We ran DFT-HSE06 on CdZn2S3 in Cc and found that its theoretical bandgap energy is 2.8 eV.

When SrCa$_{2}$LaRu in P4/mmm is calculated with DFT-r2SCAN, the theoretical bandgap energy is 0.0 eV.

We ran rev-vdW-DF2 on Hf$_{3}$TiCN$_{3}$ in Amm2 and found that its theoretical bandgap energy is 0.0 eV.

When 6H-SiC ((11-20)-plane biaxial strain: +1%) is calculated with DD-RSH-CAM, the theoretical bandgap energy is 3.1 eV. In experiments on unstrained SiC (6H, P63mc), the band gap is 2.86 eV (298 K, indirect).

We ran evGW0@r2SCAN on Cd2GeSiN4 in I-4 and found that its theoretical bandgap energy is 2.6 eV.

We ran DD-r2SCANH+SOC on CsRbInGaO4 in I-4 (at 3 GPa) and found that its theoretical bandgap energy is 5.5 eV.

When BN in P-6m2 (uniaxial strain ∥ [0001]: +1.5%) is calculated with DD-PBE0, the theoretical bandgap energy is 6.5 eV. Experimentally, unstrained BN (P-6m2) has an optical gap of 6.04 eV (deep-UV cryogenic micro-photoluminescence of the exciton).

We ran DFT-r2SCAN on W$_{4}$Mo$_{3}$ in R-3m and found that its theoretical bandgap energy is 0.0 eV.

We ran GW (G0W0 from LDA) on AgAlS2 in P63/mmc and found that its theoretical bandgap energy is 2.8 eV. Experiment gives AgAlS2 (I-42d) a band gap of 3.13 eV (single crystal, room-temperature gap).

When ZnN$_{6}$ in C2 (uniaxial strain ∥ [100]: +3%) is calculated with vdW-DF-cx, the theoretical bandgap energy is 3.5 eV.

We ran DFT-HSE06 on CsTlTe in P3m1 and found that its theoretical bandgap energy is 2.2 eV.

When AuAg2Sn2Sb in R-3m is calculated with DFT-HSE06, the theoretical bandgap energy is 0.0 eV.

We ran HSE03 on TaTiZn$_{4}$ in Pmmm (using the ZrTiZn$_{4}$ cell parameters) and found that its theoretical bandgap energy is 0.0 eV.

We ran PBE0-1/3 on MgMoN2 in P63/mmc (+2.25% shear strain between [0001] and [11-20]) and found that its theoretical bandgap energy is 2.3 eV.

When Ag$_{2}$HgSiTe$_{4}$ in Pmn2$_{1}$ is calculated with LC-ωPBE, the theoretical bandgap energy is 5.1 eV.

When Mg$_{3}$ZnO$_{4}$ in Imm2 (P = 4 GPa) is calculated with BEEF-vdW, the theoretical bandgap energy is 2.7 eV.

We ran DFT-PBEsol on SiSe2 in P3221 and found that its theoretical bandgap energy is 1.4 eV. Measurements on SiSe2 (phase not stated) find a band gap of 2.4 eV.

When InGa2P3 in Pmm2 is calculated with DFT-r2SCAN, the theoretical bandgap energy is 1.6 eV.

We ran DFT-HSE06 on MgTaN$_{2}$ in P4/mmm and found that its theoretical bandgap energy is 0.0 eV.

We ran DFT-PBEsol on Mg$_{2}$Zn$_{2}$CdO$_{5}$ in Cm and found that its theoretical bandgap energy is 1.0 eV.

We ran DFT-HSE06 on ZnNiGaAl in P4mm and found that its theoretical bandgap energy is 0.0 eV.

When Sc2GaAl3 in R-3m is calculated with DFT (LDA), the theoretical bandgap energy is 0.0 eV.

When GaBrI2 in P-1 (at 2 GPa) is calculated with rVV10, the theoretical bandgap energy is 1.3 eV.

When CsZnInBr$_{2}$Cl$_{4}$ in C2 is calculated with DFT (LDA), the theoretical bandgap energy is 3.1 eV.

We ran DFT-r2SCAN on InAl$_{3}$P$_{2}$Sb$_{2}$ in P-4m2 (using the InGa$_{3}$P$_{2}$Sb$_{2}$ cell parameters) and found that its theoretical bandgap energy is 1.4 eV.

We ran HSE12 on Zr$_{6}$NiIn$_{2}$ in P-62m and found that its theoretical bandgap energy is 0.0 eV.

We ran PBEsol+DMFT on VWCN in P3m1 and found that its theoretical bandgap energy is 0.0 eV.

When LaCrO3 in R-3c is calculated with PBEsol+SOC (remark: not the ground state), the theoretical bandgap energy is 0.6 eV. In the lab, LaCrO3 (Pnma) shows a band gap of 3.21 eV (powder).

When YCuSn in P63mc (on the lattice of YAuSn) is calculated with DFT-PBEsol, the theoretical bandgap energy is 0.0 eV.

We ran DFT-HSE06 on Sr2CaTe3 in P-3m1 and found that its theoretical bandgap energy is 2.4 eV.

We ran rVV10 on TiMnTe$_{4}$ in P-3m1 (+2.25% [11-20]/[0001] shear strain) and found that its theoretical bandgap energy is 0.0 eV.

When In$_{3}$Al$_{3}$As$_{2}$Sb$_{4}$ in P3m1 is calculated with r2SCAN+SOC, the theoretical bandgap energy is 0.0 eV.